Simulation summary

* CoPt₃ in Pm-3m: OFR2 magnetic moment 0.7 μB per atom [measured: saturation moment per atom = 0.7 μB]
* In₂Te₃ in Imm2: r2SCAN+rVV10 a-axis length 4.377 Å, b lattice parameter 13.180 Å, lattice constant c 6.246 Å
* anglesite (PbSO4) in Pnma: B3LYP a-axis length 8.625 Å, b lattice parameter 5.597 Å, lattice constant c 7.165 Å [measured: a = 8.48 Å (synchrotron powder XRD, on the paper's own axes)]
* alpha-Zn3P2 in P42/nmc: LAK average volume per atom 19 Å3/atom [measured: volume = 18.59 Å³/atom (diffraction)]
* CaCu5-type LaNi₅: r2SCAN+D4 average volume per atom 14 Å3/atom [measured: volume = 14.46 Å³/atom (diffraction)]
* GdMnO₃ in Pnma: HSEsol magnetic moment 0.6 μB per atom
* NaVSi2O6 in C2/c: optB88-vdW calculated minimum direct energy gap 0.35 eV
* Be₂SiO₄ in R-3: r2SCAN+D3 aggregate shear modulus 104 GPa, Young's modulus (isotropic average) 265 GPa, isotropic transverse contraction ratio 0.272, C11 338 GPa, C12 144 GPa, C13 92.9 GPa [measured: shear modulus = 98.9 GPa (phenacite, single crystal, 298 K, isotropic average), C11 = 341.9 GPa (phenacite, single crystal, 298 K), C12 = 148 GPa (phenacite, single crystal, 298 K), C13 = 136 GPa]
* zincblende CdS in F-43m: vdW-DF2 average volume per atom 28 Å3/atom [measured: volume = 24.81 Å³/atom (diffraction)]
* KYbSiS4 in P21: r2SCAN+rVV10 average volume per atom 24 Å3/atom [measured: volume = 24.10 Å³/atom (298 K, diffraction)]
* monazite-type SrSeO₄, structure relaxed at the r²SCAN level: G0W0 from r2SCAN, plus r2SCAN's shift by spin-orbit coupling calculated Eg 7.4 eV
* KF in Fm-3m: HSE average volume per atom 19 Å3/atom [measured: volume = 19.11 Å³/atom (diffraction)]
* tetragonal CsPb2Br5 in I4/mcm: vdW-DF3-opt2 ΔHf -1.2 eV atom⁻¹
* K2NiF4-type Ba₂ZrS₄, at the r2SCAN+rVV10 geometry: HISS calculated Eg 1.7 eV
* orthorhombic Ag₂CrO₄: PBE0 calculated minimum direct energy gap 3.73 eV
* ZrSeS in P3m1: HSE average volume per atom 27 Å3/atom
* CaMgSiO₄ olivine: revPBE aggregate shear modulus 51.2 GPa, Young's modulus (isotropic average) 129 GPa, isotropic transverse contraction ratio 0.264, C11 134 GPa, C12 64.2 GPa, C13 48.2 GPa [measured: shear modulus = 55.2 GPa (monticellite (olivine), single crystal, 298 K, isotropic average)]
* rock-salt SnTe in Fm-3m: OFR2 (remark: negative for an imaginary frequency, though too near zero to be told from a real one) zone-centre transverse optical phonon frequency -15.9 cm-1 [measured: zone-centre TO phonon = 3.2 meV (rock salt, 4 K)]
* LiNiPO₄ in Pnma: r²SCAN (remark: in its own antiferromagnetic order) magnetic moment 0.0 μB per atom
* NaSb in P21/c: rVV10 a-axis length 6.802 Å, b lattice parameter 6.379 Å, lattice constant c 12.522 Å, crystallographic angle β 117.06 deg [measured: a = 6.8, b = 6.34, c = 12.48 Å (experimental cell quoted from Crystal Structures 1, on the paper's own axes)]
* rock-salt CaO in Fm-3m: BEEF-vdW (remark: without LO-TO splitting) maximum zone-center phonon frequency (no LO-TO splitting) 252 cm-1 [measured: highest zone-centre phonon = 311 cm⁻¹]
* orthorhombic CaSiN₂: BEEF-vdW a-axis length 5.167 Å, b lattice parameter 10.286 Å, lattice constant c 14.857 Å [measured: a = 5.123, b = 10.207, c = 14.823 Å (150 K, diffraction, on the paper's own axes)]
* γ-TiAl: r²SCAN spin magnetic moment μS on the titanium atom 0.40 Bohr magnetons
* cristobalite-type BPO₄: optB88-vdW a-axis length 4.332 Å, lattice constant c 6.696 Å [measured: a = 4.334 Å (high-cristobalite type)]